Computed values

Formula & Space group & System & Method & Result & observed \\
\hline
Li$_{2}$CrBr$_{5}$ & Cm & - & vdW-DF-cx & calculated band gap 0.7 eV & - \\
Zn$_{7}$Cu & Fmmm & -3% biaxial strain in the (010) plane & DFT-r2SCAN & longest distance from Zn to its first shell of neighbours 2.767 Å; strain normal to the (010) plane 3.076 % & - \\
LuVO$_{3}$ & Pnma & at 10 GPa & DFT-r2SCAN & largest spin moment on one atom 1.829 μB & LuVO3 (Pnma) at ambient pressure: ordered moment = 1.2 μB (single crystal, for V, single-crystal neutron diffraction and spherical neutron polarimetry) \\
AgCu$_{2}$GaTe$_{4}$ & I$\bar{4}$2m & -1% biaxial strain in the (001) plane & DFT-PBEsol & density of states within about 0.2 eV of the Fermi level 0.592 states/eV per atom; energy relative to the unstrained cell 0.823 meV/atom; mean in-plane stress, positive in tension -0.380 GPa & - \\